Calculated properties

- InB3N3As (R3m): r2SCAN+rVV10 density of states within about 0.2 eV of the Fermi level 0.079 states/eV per atom
- CaPtBN (P4/nmm), on the lattice of CaNiBN: r2SCAN density of states within about 0.2 eV of the Fermi level 0.108 states/eV per atom
- Nb4B2SnAs (P-6m2): HSE06 density of states within about 0.2 eV of the Fermi level 0.302 states/eV per atom
- Ti3Co2Ga (P4/mmm): LDA density of states within about 0.2 eV of the Fermi level 1.001 states/eV per atom
- Rb2PdCuF6 (Fm-3m), on the lattice of Rb2PdAgF6: BLYP density of states within about 0.2 eV of the Fermi level 0.408 states/eV per atom, largest spin moment on one atom 0.000 μB
- La2PtCu (Amm2): LDA density of states within about 0.2 eV of the Fermi level 0.941 states/eV per atom, mean Fermi velocity 3.524 10⁵ m/s
- Ga4AlN2As3 (R3m): r2SCAN+SOC density of states within about 0.2 eV of the Fermi level 0.054 states/eV per atom
- CoSb2 (I4/mcm): LDA (VWN) density of states within about 0.2 eV of the Fermi level 0.855 states/eV per atom
- Fe3NiB2 (Fmm2): PBEsol+SOC density of states within about 0.2 eV of the Fermi level 0.693 states/eV per atom, largest spin moment on one atom 2.115 μB, largest orbital moment on one atom, in size 0.038 μB
- RuIr5 (Cmmm), +2% biaxial strain in the (001) plane: LDA density of states within about 0.2 eV of the Fermi level 0.920 states/eV per atom
- NiCu (P-6m2), on the lattice of PdCu: HSE06 density of states within about 0.2 eV of the Fermi level 0.413 states/eV per atom, spin polarisation near the Fermi level -43.71 %, largest spin moment on one atom 0.796 μB
- TaAg2Cu3 (P4mm), at 16 GPa: PBEsol density of states within about 0.2 eV of the Fermi level 0.477 states/eV per atom
- SrRhSi6 (P4/mmm): r2SCAN+SOC density of states within about 0.2 eV of the Fermi level 0.160 states/eV per atom
- orthorhombic black elemental phosphorus, +4.5% shear strain between [100] and [001]: LDA (VWN) density of states within about 0.2 eV of the Fermi level 0.052 states/eV per atom
- BaMnSb (P4/nmm): optB88-vdW (remark: not the ground state) density of states within about 0.2 eV of the Fermi level 0.815 states/eV per atom, spin polarisation near the Fermi level -90.18 %, largest spin moment on one atom 3.934 μB
- Ta2WIr (Fm-3m): HSE06 (remark: doubtful) density of states within about 0.2 eV of the Fermi level 0.560 states/eV per atom, mean Fermi velocity 5.035 10⁵ m/s
- LuCuSi (P6_3mc), +2% biaxial strain in the (0001) plane: LDA (VWN) density of states within about 0.2 eV of the Fermi level 0.173 states/eV per atom
- Hf2PdN (R3m): PBEsol density of states within about 0.2 eV of the Fermi level 0.584 states/eV per atom, mean Fermi velocity 3.123 10⁵ m/s, shear modulus (Hill average) 75.79 GPa, Young's modulus (Hill average) 200.9 GPa, elastic constant C11 292.4 GPa, elastic constant C12 145.1 GPa
- WNi2 (Immm): vdW-DF-C09 density of states within about 0.2 eV of the Fermi level 0.611 states/eV per atom, mean Fermi velocity 4.100 10⁵ m/s
- VSn (I4/mmm): r2SCAN density of states within about 0.2 eV of the Fermi level 0.726 states/eV per atom, mean Fermi velocity 3.158 10⁵ m/s, Drude plasma energy (mean over directions) 3.441 eV, Drude plasma energy (in the basal plane) 4.069 eV, Drude plasma energy (along c) 1.553 eV, resistivity times mean free path, ρλ (mean over directions) 15.07 10⁻¹⁶ Ω m²
- CaLaPdAu (F-43m): WC density of states within about 0.2 eV of the Fermi level 0.624 states/eV per atom, mean Fermi velocity 5.636 10⁵ m/s
- SrMg3Cu2 (P6/mmm): HSE12 density of states within about 0.2 eV of the Fermi level 0.477 states/eV per atom
- HfTi2Hg3 (P4/mmm): PBEsol density of states within about 0.2 eV of the Fermi level 0.796 states/eV per atom, shear modulus (Hill average) 38.22 GPa, Young's modulus (Hill average) 104.2 GPa, elastic constant C11 145.1 GPa, elastic constant C12 111.7 GPa, elastic constant C13 122.0 GPa
- L12 Mn3Ge (Pm-3m), +1.2% uniaxial strain along [001]: LAK density of states within about 0.2 eV of the Fermi level 0.989 states/eV per atom, mean Fermi velocity 3.695 10⁵ m/s, spin polarisation near the Fermi level -63.07 %, largest spin moment on one atom 3.915 μB; vs observed: unstrained Mn3Ge (Pm-3m): ordered moment = 0.87 μB (powder, for Mn, saturation magnetisation per Mn)